When monoclinic AlGaSb2O8 (P2) (-1% biaxial strain in the (001) plane) is calculated with PBEsol (remark: without LO-TO splitting), the highest zone-center phonon is 775 cm-1.
We ran r2SCAN on tetragonal Ba-Mg-Au-Zn compound BaMg2AuZn (I4mm) and found that its resistivity times mean free path, ρλ (along c) is 15.73 10⁻¹⁶ Ω m².
When Co5Ni (P4/mmm) (on the lattice of Rh5Ni) is calculated with PBEsol, the density of states within about 0.2 eV of the Fermi level is 1.370 states/eV per atom, the spin polarisation near the Fermi level is -74.34 % and the largest spin moment on one atom is 1.876 μB.
We ran GFN1-xTB (tight binding) on monoclinic GaAl3AsP2Sb (Cm) and found that its bulk modulus is 68 GPa.
When tetragonal silver gallium aluminum sulfide (Ag2GaAlS4) (I-4) is calculated with PBEsol, the static dielectric constant is 9.2.
When tetragonal Sr-Ca-Zn compound Sr3CaZn2 (P4/mmm) is calculated with PBEsol, the density of states within about 0.2 eV of the Fermi level is 0.814 states/eV per atom, the shear modulus (Hill average) is 15.62 GPa, the Young's modulus (Hill average) is 37.81 GPa, the elastic constant C11 is 46.38 GPa, the elastic constant C12 is 8.02 GPa and the elastic constant C13 is 12.91 GPa.
When B1 calcium oxide (-3% biaxial strain in the (111) plane) is calculated with PET-OMAD-S (machine-learned potential), the volume is 13.0 Å³/atom. In experiments on unstrained CaO (Fm-3m), the volume is 13.94 Å³/atom (298 K, diffraction).
We ran r²SCAN-L on tetragonal Zr-In-Ga compound ZrIn2Ga (I4/mmm) (at 1 GPa) and found that its volume is 20.6 Å³/atom.
When orthorhombic W2S3Se (Imm2) is calculated with optB88-vdW, the density of states within about 0.4 eV of the Fermi level is 0.454 states/eV per atom.
We ran HSE06 on rhombohedral cadmium palladium silicide (Cd2Pd3Si) (R-3m) and found that its volume is 16.5 Å³/atom.
We ran M06-SX on tetragonal Nb-Mo-Ni compound Nb2MoNi (P4/mmm) and found that its density of states within about 0.2 eV of the Fermi level is 0.504 states/eV per atom and its mean Fermi velocity is 5.426 10⁵ m/s.
We ran PBEsol on monoclinic cesium rubidium palladium telluride (CsRb3Pd2Te4) (C2) and found that its volume is 35.0 Å³/atom.